Computed values

Within r2SCAN, Nb2Co4AlGa in P4/mmm, tetragonal (ordered P4/mmm structure with 67% unlike-atom pairs) is found to have a net moment of 0.51 μB per atom.
Within rVV10, V2SnPt2S10 in Cm is found to have a density of 5.210 g/cm³, a mean distance to the nearest neighbour of 2.408 Å, a lattice constant a of 21.59 Å, a lattice constant b of 3.534 Å, a lattice constant c of 8.155 Å and a β of the conventional cell of 107.4 °.
C6F4Cl2 in P21/c, monoclinic was studied in HSE06+D3(BJ) (remark: doubtful), where its hole mass (harmonic mean over directions) equals 5.092 m_e.
Within TASK, PtI2Br in C2/c, monoclinic is found to have a theoretical smallest direct gap of 0.568 eV.
Cu2HgSnSeTe3 in Cm was studied in SevenNet-0 (machine-learned potential) (remark: without LO-TO splitting), where its top optical phonon equals 176 cm⁻¹.
Within PBEsol, NiSe2 in Pa-3, cubic is found to have a volume of 16.5 Å³ per atom. When it is measured, the volume is 17.67 Å³/atom (diffraction).
Within PBEsol, Ti5Pt4NiGe5 in R3m, rhombohedral (at a pressure of 6 GPa) is found to have a hole mass (harmonic mean over directions) of 0.824 m_e.
Within r2SCAN+SOC, Al2TaC2 in Immm (at 1.5 GPa) is found to have a volume of 11.8 Å³ per atom.
Within r2SCAN+rVV10, Bi3S4 in R-3m, rhombohedral is found to have an energy of formation of -0.38 eV per atom.
LiCaBi in P63/mmc, hexagonal was studied in HSE06, where its theoretical smallest direct gap equals 1.029 eV.
Within HSE06+D3(BJ), HfO3 in Cmcm, orthorhombic (+0.5% biaxial strain parallel to (010)) is found to have a theoretical band gap of 5.22 eV.
Within PBEsol, CaCd2SSe2 in Imm2, orthorhombic is found to have a bulk modulus of 48 GPa.
Ba5SrTi4O14 in Amm2 was studied in r2SCAN, where its volume equals 14.1 Å³ per atom.
BaPbHgO2Cl2 in Cm was studied in PBEsol (remark: without LO-TO splitting), where its top optical phonon equals 578 cm⁻¹.
Within PBEsol+DMFT, TaVS2Se2 in R3m, rhombohedral (at the lattice parameters of TaMoS2Se2) is found to have a largest lasting moment of a d shell in the paramagnet of 0.569 μB, a largest instantaneous moment of a d shell of 1.862 μB and a mass enhancement of the quasiparticles of 1.333.
Within PBEsol, Mo2CrTaN4 in P-3m1, trigonal is found to have an elastic constant C33 of 800.7 GPa, an elastic constant C44 of 234.5 GPa, a Poisson's ratio (Hill average) of 0.243, a longitudinal speed of sound in a polycrystal of 8.040 km/s, a transverse speed of sound in a polycrystal of 4.685 km/s and an elastic Debye temperature of 728.8 K.